{"formula": "trigonal PtS2", "sg": "P-3m1, No. 164", "case": "biaxially strained by +1% in the (0001) plane", "xc": "LDA", "remark": "without LO-TO splitting", "highest optical phonon frequency at Γ [cm⁻¹]": 350, "measured": "PtS2 (P-3m1): highest zone-centre phonon = 343 cm⁻¹ (film, Raman)"}
{"formula": "Zn2SeTe", "sg": "R3m", "case": "+1% uniaxial strain along [0001]", "xc": "RPBE", "remark": "without LO-TO splitting", "highest optical phonon frequency at Γ [cm⁻¹]": 188}
{"formula": "hcp Li", "sg": "P63/mmc", "case": "+1.2% biaxial strain in the (11-20) plane", "xc": "MEAM (force field)", "remark": "without LO-TO splitting", "highest optical phonon frequency at Γ [cm⁻¹]": 245}
{"formula": "Cd2Zn3S4Se", "sg": "R3m", "xc": "r2SCAN", "remark": "without LO-TO splitting", "highest optical phonon frequency at Γ [cm⁻¹]": 338}
{"formula": "trigonal AlSc2N3", "sg": "P-3m1, No. 164", "case": "ε_[0001] = +1.6%, uniaxial", "xc": "CHGNet 0.3.0+D3(BJ) (machine-learned potential)", "remark": "without LO-TO splitting", "highest optical phonon frequency at Γ [cm⁻¹]": 638}
{"formula": "hexagonal InN", "xc": "r2SCAN", "remark": "without LO-TO splitting", "highest optical phonon frequency at Γ [cm⁻¹]": 574, "measured": "InN (F-43m): highest zone-centre phonon = 457 cm⁻¹ (film, Raman scattering)"}
{"formula": "tetragonal NbTiBa2O6", "sg": "P4/mmm, No. 123", "xc": "MACE-MPA-0 (machine-learned potential)", "remark": "without LO-TO splitting", "highest optical phonon frequency at Γ [cm⁻¹]": 463}
{"formula": "D019 GaTi3", "sg": "P6_3/mmc, No. 194", "case": "ε_[11-20] = +0.75%, uniaxial", "xc": "r2SCAN", "remark": "without LO-TO splitting", "highest optical phonon frequency at Γ [cm⁻¹]": 295}